Computed values

* Fe3Si (Fm-3m): HSE06 hybrid DFT largest local magnetic moment (spin contribution) 2.936 μB [measured: ordered moment 2.4 μB (for Fe)]
* calcium magnesium oxide (Ca₃MgO₄) (Cmmm): MACE-MPA-0 (machine-learned potential) formation energy from the elements -2.96 eV/atom
* Rh2Co4Pt (R3m), (11-20) surface, 6.5 Å film: vdW-DF2 vacuum work function 5.01 eV
* ordered PdIn₀.₅Al₀.₅, slab cut parallel to the (110) plane, about 9 Å thick: DFT (PBEsol) density of states within about 0.2 eV of the Fermi energy 0.354 states/eV per atom
* La₄Rh₃ intermetallic (I4̄3d), neutral La-on-Rh antisite defect, 28-atom cell, La-rich: DFT (PBEsol) formation energy E_f 1.14 eV
* mercury zinc sulfide (HgZn₂S₃) (P3m1), (112̄0)-oriented surface, 9.7 Å film: HSE06 hybrid DFT computed Eg 2.46 eV
* Na₄Zn₂TiSnS₂Se₆ (Cm): HSE06 hybrid DFT crystallographic density Dx 3.846 g/cm³, mean nearest-neighbour distance 2.521 Å, a-axis lattice constant 13.71 Å, lattice constant b 7.991 Å, length of lattice vector c 7.591 Å, conventional-cell β 105.6 °
* indium gallium telluride (InGaTe₃) (C2), (100)-oriented surface, 6.4 Å film: HISS+SOC electron affinity χ 4.65 eV
* Cs5CuSb2 (R-3m), (11-20) surface, 15.9 Å film: HSE06 hybrid DFT IP 2.33 eV
* Ru₂PtNi intermetallic (R3m), (112̄0)-oriented surface, 5.3 Å film: r2SCAN meta-GGA surface energy γ 2.57 J m-2
* (110)-oriented AgBO₂ surface (I4̄2d), 8.2 Å film: revTPSS IP 5.56 eV
* indium gallium aluminum telluride (In₂GaAlTe₄) (C2): PET-OMat-S (machine-learned potential) (remark: without LO-TO splitting) highest-frequency Γ mode without LO–TO splitting 304 1/cm
* (112̄0)-oriented Sr₂CuO₂Br surface (R3̄m), 4.0 Å film: PET-OMat-S (machine-learned potential) surface energy γ 0.53 J m-2
* magnesium vanadium oxide (Mg₂VO₄) (Fd3̄m), substitutional P on the O site, 1 in 16: HSE06 hybrid DFT density of states within about 0.4 eV of the Fermi energy 0.001 states/eV per atom, cell spin magnetic moment 3 μB, largest local magnetic moment (spin contribution) 0.840 μB
* BaMgAg intermetallic (Pnma), substitutional In on the Mg site, 1 in 8: MACE-MPA-0 (machine-learned potential) ΔE_sub -0.43 eV
* thorium zirconium oxide (ThZr₂O₆) (C2/m): r2SCAN meta-GGA formation energy from the elements -3.83 eV/atom